Calculated properties

alpha-GaN, at 10 GPa | PBE0@PBE | computed minimum vertical band gap 4.007 eV; vs measured: GaN (2H, P63mc) at ambient pressure: band gap = 3.44 eV (direct)
ordered ZnS0.5Se0.5 in P3m1, -0.75% uniaxial strain along [0001] | LDA | computed minimum vertical band gap 1.382 eV
ordered Mg0.5Zn0.5SiO3 in R3 | HSE | computed minimum vertical band gap 6.803 eV
ordered W0.5Mo0.5SSe, 2D form, +1.6% uniaxial strain along a shortest lattice vector | HSE | computed minimum vertical band gap 1.945 eV
ordered NaAgSe0.5Te0.25S0.25 in I4mm | HSE06@PBE | computed minimum vertical band gap 1.144 eV
ordered Si0.5Ge0.5 in R-3m | GGA-PBE | computed minimum vertical band gap 0.394 eV
Al2S3 in Cc | HSE06@PBE | computed minimum vertical band gap 4.051 eV; vs measured: Al2S3 (α, P61): band gap = 4.1 eV (300 K)
HfSSe, 2D form | r²SCAN | computed minimum vertical band gap 1.297 eV
Zn3CdTe4 in P63mc | HSE06@PBE | computed minimum vertical band gap 1.983 eV
wurtzite BeS in P63mc | WC | computed minimum vertical band gap 5.021 eV
ordered Mg0.375Zn0.625S in Pm, +2% biaxial strain in the (100) plane, other dimensions held | LDA | computed minimum vertical band gap 2.134 eV
ordered Sr0.5Ca0.5F2 in R-3m, -1.5% biaxial strain in the (0001) plane | B3LYP | computed minimum vertical band gap 9.688 eV
ordered Hf0.5Ti0.5O2 in I-4m2, +3% uniaxial strain along [001], other dimensions held | GW (G₀W₀@PBE) | computed minimum vertical band gap 4.231 eV
ScNbO4 in P-4m2 | revPBE | computed minimum vertical band gap 1.961 eV; vs measured: ScNbO4 (P2/c): optical gap = 4.8 eV (from a fit with excitons, not a Tauc plot, at room temperature, by diffuse reflectance, on a powder)
YNbO4 in P2_1/c, -1.5% biaxial strain in the (100) plane, other dimensions held | HSE06@PBE | computed minimum vertical band gap 4.230 eV; vs measured: unstrained YNbO4 (C2/c): optical gap = 4.3 eV (luminescence excitation spectrum)
CsCu2Br3 in Cmcm | PBE0+D4 | computed minimum vertical band gap 4.064 eV; vs measured: optical gap = 3.89 eV (powder, photoluminescence excitation peak at room temperature)
IrS2 in Pnma | HSE03 | computed minimum vertical band gap 1.005 eV; vs measured: optical gap = 0.9 eV (orthorhombic, polycrystal, p-type)
LaCrO3 in Pnma, spins alternating (001) planes | GGA-PBE | computed minimum vertical band gap 1.199 eV; vs measured: LaCrO3 (Pnma): band gap = 3.21 eV (powder)
ordered CaZr0.5Ti0.5O3 in I4/m, on the lattice of Sr2ZrTiO6 | WC | computed minimum vertical band gap 2.667 eV
MgSnAs2 in I-42d, on the lattice of MgGeAs2 | LDA | computed minimum vertical band gap 0.765 eV
TiSiN2O in Cc | PBE0 | computed minimum vertical band gap 4.541 eV
KBiTi2O6 in C2/m, on the lattice of KBiZr2O6 | r²SCAN+D3(BJ) | computed minimum vertical band gap 2.994 eV; vs measured: unstrained K0.5Bi0.5TiO3 (alloy, P4mm): optical gap = 3.01 eV (ceramic, direct, UV-visible)
ordered Mg0.5Zn0.5O in R-3m | GGA-PBE | computed minimum vertical band gap 3.007 eV; vs measured: Mg0.5Zn0.5O (alloy, P63mc): band gap = 4.5 eV (film)
InGaSb2 in Pmc21 | LAK (remark: doubtful: the gap is so narrow that the bands may be crossed or inverted) | computed minimum vertical band gap 0.044 eV; vs measured: Ga0.5In0.5Sb (alloy, F-43m): band gap = 0.43 eV
cubic GeTe in Fm-3m | PW91 | computed minimum vertical band gap 0.382 eV
SiO2 in Fd-3m | HSE | computed minimum vertical band gap 7.115 eV; vs measured: SiO2 (P42/mnm): optical gap = 8.75 eV (single crystal, 290 K, optical absorption threshold)
SrAl2HfO6 in R32 | HSE06@PBE | computed minimum vertical band gap 5.648 eV
YAlN2 in P3m1 | HSE | computed minimum vertical band gap 3.620 eV
ordered Cd0.5Zn0.5S in R3m, -1% biaxial strain in the (0001) plane | AM05 | computed minimum vertical band gap 1.359 eV
Ba2ScTaO6 in P4/mmm, +1.5% uniaxial strain along [100] | HSE | computed minimum vertical band gap 2.521 eV; vs measured: unstrained Ba2ScTaO6 (Fm-3m): band gap = 4.66 eV (powder, diffuse reflectance)
wurtzite AlSb, +2.4% biaxial strain in the (0001) plane | r²SCAN+D3(BJ) | computed minimum vertical band gap 0.896 eV; vs measured: unstrained AlSb (F-43m): smallest direct gap = 2.39 eV (extrapolated to 0 K)
LiBiCl4, sheet | HSEsol | computed minimum vertical band gap 4.064 eV